Calculated properties

[r²SCAN] BaCu2GeS4 (P3121), -0.8% biaxial strain in the (0001) plane: calculated minimum vertical band gap = 1.497 eV; vs experiment: unstrained BaCu2GeS4 (P3121): band gap = 2.49 eV (UV-vis diffuse reflectance)